First-principles data

crystal	space group	system	theory	remark	result	measured
Ca3SbBrCl2	P4/mmm	-	HSE06	-	theoretical lowest direct bandgap 2.581 eV; Hill shear modulus 21.65 GPa; E_VRH 53.26 GPa; elastic stiffness constant C11 75.06 GPa; elastic stiffness constant C12 10.27 GPa; elastic stiffness constant C13 11.46 GPa	-
Cs2Rh2NiS4	Cmme	-2.4% biaxial strain in the (001) plane	r²SCAN0	-	theoretical lowest direct bandgap 1.272 eV	-
Cs6TaNbPo8	P-43m	-	SCAN	-	theoretical lowest direct bandgap 1.352 eV	-
Pb3Mg3SSe5	P3m1	+1.5% shear strain between [0001] and [1-100]	revPBE0	-	theoretical lowest direct bandgap 2.059 eV	-
boron subarsenide (B6As)	-	-	PBEsol+D3(BJ)	-	theoretical lowest direct bandgap 2.661 eV	B6As (R-3m): smallest direct gap = 3.46 eV (film, room-temperature spectroscopic ellipsometry)
Ca2BiI	R-3m	on the lattice of Sr2BiI	evGW0@PBEsol	-	theoretical lowest direct bandgap 1.810 eV	-
S	P21/c	+2% biaxial strain in the (010) plane, other dimensions held	HSE06+D3(BJ)	-	theoretical lowest direct bandgap 3.449 eV	-
MgCd2Zn2O5	I-4m2	-0.8% biaxial strain in the (001) plane	r2SCAN	-	theoretical lowest direct bandgap 0.803 eV	-
Li2SnF6	P321	-	PBEsol	-	theoretical lowest direct bandgap 5.429 eV	-
WO3	P-421m	-	r2SCAN	-	theoretical lowest direct bandgap 1.527 eV	WO3 (P21/c): smallest direct gap = 3.5 eV (direct optical gap, photoelectrochemical)
Ca2Al2S5	P-3m1	-	MN12-SX	-	theoretical lowest direct bandgap 3.021 eV; reciprocal of the direction-averaged inverse hole effective mass 0.805 m_e	-
HgCd3Se2Te2	R3m	-3% biaxial strain in the (10-10) plane, other dimensions held	r²SCANh	-	theoretical lowest direct bandgap 0.761 eV	-
GaBr2	C2/m	at 3 GPa	SOGGA11	-	theoretical lowest direct bandgap 2.864 eV	-
Pb3Sn2MgS6	C2/m	-	PBEsol	doubtful: the gap is so narrow that the bands may be crossed or inverted	theoretical lowest direct bandgap 0.082 eV	-
C10H9NO2	P21	at 2 GPa	BEEF-vdW	-	theoretical lowest direct bandgap 2.966 eV	-
ZnSnCl6	R-3	+3% biaxial strain in the (0001) plane	HSE06	-	theoretical lowest direct bandgap 3.075 eV; energy relative to the unstrained structure 3.814 meV atom⁻¹; average in-plane stress (tensile positive) 0.997 GPa	-
cubic LaAlO3	Pm-3m	-	HSE06	-	theoretical lowest direct bandgap 5.048 eV; median photon energy of the optical transitions 10.58 eV	LaAlO3 (perovskite, R-3c): band gap = 5.6 eV
Co4P4Se3S	R3	+1% biaxial strain in the (11-20) plane	HSE06	-	theoretical lowest direct bandgap 2.108 eV; energy relative to the unstrained structure 2.875 meV atom⁻¹; average in-plane stress (tensile positive) 3.361 GPa	-
HgCd2S2Se	R3m	on the lattice of HgZn2S2Se	HSE06	-	theoretical lowest direct bandgap 1.229 eV	-
KAu2AsO4	I222	-	HSE12s	-	theoretical lowest direct bandgap 2.402 eV	-
Li2ZnGeSe4	I-42m	-	HSE06	-	theoretical lowest direct bandgap 2.322 eV	Li2ZnGeSe4 (monoclinic, Pc): band gap = 2.5 eV (approximate value)
ScBiO4	Cmmm	+0.5% biaxial strain in the (010) plane	evGW0@r²SCAN	-	theoretical lowest direct bandgap 1.971 eV; median photon energy of the optical transitions 8.257 eV	-
beta-Ga2Se3	Cc	-2% uniaxial strain along [001]	TASK	-	theoretical lowest direct bandgap 2.370 eV	unstrained Ga2Se3 (β, Cc): band gap = 1.98 eV (300 K, electrical)
LiAgIn2Se4	I-4	+1% biaxial strain in the (100) plane	HSE06	-	theoretical lowest direct bandgap 1.762 eV; reciprocal of the direction-averaged inverse hole effective mass 0.436 m_e; energy relative to the unstrained structure 0.726 meV atom⁻¹; average in-plane stress (tensile positive) 0.423 GPa	-